[r2SCAN] niobium pentoxide [Pmmn]: volume = 14.0 Å^3/atom; vs lab value: Nb2O5 (C2/c): volume 11.91 Å³/atom (diffraction)
[PBE+D3(BJ)] In2SbAs [P-4m2]: volume = 32.1 Å^3/atom
[PET-OMat-S (machine-learned potential)] NaYGe2O6 [P4/mmm], under an applied pressure of 8 GPa: volume = 10.3 Å^3/atom
[SevenNet-0 (machine-learned potential)] T′-phase neodymium cuprate: volume = 13.9 Å^3/atom; vs lab value: volume 13.45 Å³/atom (20 K, diffraction)
[PBE+U] Sr3Ni10O17 [C2/m]: volume = 11.5 Å^3/atom
[PBEsol] platinum digermanide [Pnnm], (001) plane strained biaxially by -1%: volume = 17.3 Å^3/atom; vs lab value: unstrained PtGe2 (Pnnm): volume 17.39 Å³/atom (diffraction)
[PBE] TaCrP2 [P3m1]: volume = 18.0 Å^3/atom
[PBEsol] Fe2Co3Ni3 [P4mm]: volume = 10.6 Å^3/atom
[PET-OMAD-S (machine-learned potential)] GaAlAsSb [P3m1]: volume = 25.9 Å^3/atom
[PBE+D3(BJ)] HfAsI [P3m1], (0001) plane strained biaxially by +1%: volume = 27.7 Å^3/atom
[PBE] PdAuAl4 [R-3m], under an applied pressure of 2.5 GPa: volume = 17.6 Å^3/atom
[PBE+D3(BJ)] BiSbTe3 [R-3m], R-3m atomic arrangement with 33% mixed pairs: volume = 32.5 Å^3/atom
[r2SCAN] BaS [P63/mmc]: volume = 33.5 Å^3/atom; vs lab value: BaS (Fm-3m): volume 32.58 Å³/atom (diffraction)
[PBE] hcp niobium [P63/mmc]: volume = 18.9 Å^3/atom; vs lab value: Nb (Im-3m): volume 18.07 Å³/atom (diffraction)
[r2SCAN] bcc antimony: volume = 26.9 Å^3/atom; vs lab value: Sb (R-3m): volume 30.20 Å³/atom (diffraction)
[GFN1-xTB (tight binding)] Si3C2 [R3m]: volume = 13.1 Å^3/atom
[MACE-MPA-0 (machine-learned potential)] Ti2NbMo3 [Cmmm], +2.4% biaxial strain in the (001) plane: volume = 16.7 Å^3/atom
[rev-vdW-DF2] FeZnTe2 [P-4m2], +1.2% uniaxial strain along [110]: volume = 25.0 Å^3/atom
[PBE] L12 TiZn3 [Pm-3m]: volume = 14.7 Å^3/atom; vs lab value: volume 15.20 Å³/atom (diffraction)
[r2SCAN] MgPd2In [Fm-3m]: volume = 16.7 Å^3/atom
[PBE] Li2MnCr3O8 [P63mc]: volume = 9.7 Å^3/atom
[LDA] La2Y2Si3 [P-6m2]: volume = 29.8 Å^3/atom
[LDA] Al2PAs [Pmn21]: volume = 21.3 Å^3/atom
[PET-MAD-S 1.6 (machine-learned potential)] YScAlN3 [P3m1], (10-10) plane strained biaxially by -2.4%: volume = 11.0 Å^3/atom
[PET-OMAD-S (machine-learned potential)] GaAlP2 [P3m1]: volume = 20.3 Å^3/atom
[r2SCAN] Cu2In3Sn [Amm2], at 4.5 GPa: volume = 19.6 Å^3/atom
[PBE+D3(BJ)-ATM] tetragonal LaOBiS2: volume = 22.6 Å^3/atom
[PBEsol] BaSrHf2O6 [Fm-3m]: volume = 14.0 Å^3/atom
[GFN1-xTB (tight binding)] HfZrTi2Se8 [Pmm2], (001) plane strained biaxially by -2% (remark: doubtful: it relaxed to a cell whose proportions differ from the given one's by over 8%): volume = 24.0 Å^3/atom
[PBEsol] 51R-SiC [R3m]: volume = 10.3 Å^3/atom; vs lab value: volume 10.34 Å³/atom (51-layer polytype, diffraction)
[r2SCAN] V2WP3 [P-62c]: volume = 13.7 Å^3/atom
[PBEsol] Mo2WN3 [P-6m2]: volume = 10.0 Å^3/atom